First-principles data

Calculations on BaMg2S3SeSr (Pmm2) with r2SCAN yield a static εr of 17.
Calculations on CaBrF (F-43m) with r2SCAN yield a static εr of 33.
With r2SCAN, we obtain for Cl6LiNa2Rh (R3) (-0.8% [0001] uniaxial strain) a static εr of 6.
Calculations on ordered In0.5Al0.5P (R3m) with PBEsol yield a static εr of 12.
With PBEsol, we obtain for akimotoite (MgO3Si) (R-3) (+0.75% [1-100] uniaxial strain) a static εr of 10. In the lab, unstrained MgO3Si (phase not stated) shows a static permittivity of 6 (ceramic, at 1 MHz).
Calculations on Ca2SiO4 (Fddd) with r²SCAN+D4 yield a static εr of 8.
Calculations on F6Na2Ti (P-31m) with r2SCAN yield a static εr of 6.
Calculations on YAuO2 (R-3m) with PBEsol yield a static εr of 12.
Calculations on ordered SrSe0.8Te0.2 (Immm) (+3.6% [001] uniaxial strain) with r2SCAN yield a static εr of 11.
With PBEsol, we obtain for GeK2SeTe (P21/m) (remark: doubtful) a static εr of 13.
With PBEsol, we obtain for AlGaIn3P5 (Cm) (remark: doubtful) a static εr of 13.
Calculations on Ge2LuNbO8 (I-4) with PBEsol yield a static εr of 23.
Calculations on BaN2Ti (I-42d) (under an applied pressure of 5 GPa) with r2SCAN yield a static εr of 19.
Calculations on AlAsO4 (P3121) with r²SCAN+D4 yield a static εr of 5.
With PBEsol, we obtain for hexagonal Al4C4Si (+2.25% [11-20] uniaxial strain) a static εr of 16.
With r2SCAN, we obtain for Ba3V2O8 (R-3m) (-1.5% uniaxial strain along [1-100]) a static εr of 18. When unstrained Ba3V2O8 (R-3m) is measured, the static permittivity is 11.3 (polycrystal, microwave dielectric measurement).